- tungsten diboride (WB2) in C2/m: DFT (r2SCAN) average volume per atom 9.1 Å3/atom; vs observed: WB2 (P6/mmm): volume 8.03 Å³/atom (diffraction)
- Pt3Co15Mo3Nb2Ta in P1: DFT (r2SCAN) (remark: doubtful) average volume per atom 12.4 Å3/atom
- 1T''-VTe2 in C2/m: rev-vdW-DF2 average volume per atom 24.2 Å3/atom
- Ga3Hg2Ba in P6/mmm: DFT (r2SCAN) average volume per atom 24.2 Å3/atom
- PtAg in Pmmn: DFT (PBEsol) average volume per atom 15.8 Å3/atom
- Cu2PdSc4Mg in R-3m: DFT (PBEsol) average volume per atom 18.1 Å3/atom
- In2NiY in Cmcm: PET-OMat-S (machine-learned potential) average volume per atom 21.0 Å3/atom; vs observed: volume 20.52 Å³/atom (diffraction)
- ordered Mo0.5W0.5B2 in Cm: PET-MAD-S 1.6 (machine-learned potential) average volume per atom 9.1 Å3/atom
- half-Heusler NiTiSi: MACE-MPA-0 (machine-learned potential) average volume per atom 14.4 Å3/atom; vs observed: NiTiSi (Pnma): volume 13.19 Å³/atom (diffraction)
- Ni2PdSn4 in C2/m: MACE-MPA-0 (machine-learned potential) average volume per atom 19.8 Å3/atom
- AlIn2Zr3 in P4/mmm: TM average volume per atom 20.7 Å3/atom
- Ni5SiAs in P4/mmm: r2SCAN+rVV10 average volume per atom 11.5 Å3/atom
- Cu2PdNi5Mn4 in I4mm: MACE-MPA-0 (machine-learned potential) average volume per atom 12.6 Å3/atom
- CoIr in Pnma: DFT (PBEsol) average volume per atom 12.2 Å3/atom
- A15 SnTa3: r2SCAN-L average volume per atom 18.7 Å3/atom; vs observed: volume 18.36 Å³/atom (diffraction)
- SnInCuSe4 in I-4: DFT (r2SCAN) average volume per atom 26.7 Å3/atom
- ZnCoRhTa in I-4m2: PET-OMat-S (machine-learned potential) average volume per atom 14.0 Å3/atom
- ZnPb3STeSe2 in Amm2: hybrid DFT (HSE06) (remark: doubtful: it relaxed to a cell whose proportions differ from the given one's by over 8%) average volume per atom 30.2 Å3/atom
- Nb4Ag3CuO12 in P1: DFT (PBEsol) average volume per atom 11.7 Å3/atom
- RuGa2 in Fddd: hybrid DFT (HSE06) average volume per atom 14.0 Å3/atom
- MnPbLi2Cl6 in R-3: hybrid DFT (HSE06) average volume per atom 24.4 Å3/atom
- KRbH2I4 in I422: DFT (r2SCAN) average volume per atom 36.6 Å3/atom
- AgFeKF6 in C2: DFT (r2SCAN) average volume per atom 16.7 Å3/atom
- CdYCsBr6 in P312: PET-OMAD-S (machine-learned potential) average volume per atom 39.4 Å3/atom
- InAu6Cu2 in Immm: DFT (r2SCAN) average volume per atom 16.7 Å3/atom
- dititanium carbide (Ti2C) in P-3m1: AM05 average volume per atom 13.0 Å3/atom
- ScLaP in I4/mmm: DFT (PBEsol) average volume per atom 22.6 Å3/atom
- Hf5InN4 in C2/m: BEEF-vdW average volume per atom 14.4 Å3/atom
- CuYOSe in P4/nmm: MACE-MPA-0+D3(BJ) (machine-learned potential) average volume per atom 16.1 Å3/atom
- LaB2C6 in P6/mmm: MACE-MPA-0 (machine-learned potential) average volume per atom 12.1 Å3/atom
- ZrHfGe in P-62m: DFT (PBEsol) average volume per atom 19.4 Å3/atom
- AgPtRh in P2/m: DFT (r2SCAN) average volume per atom 15.3 Å3/atom